Simulation summary

Formula	Functional	Formation energy [eV per atom]	expt.
CsCl-type NiGa	B3LYP	-0.31	formation enthalpy = -89.81 kJ/mol, or -0.4654 eV/atom (powder, 298 K, direct synthesis calorimetry)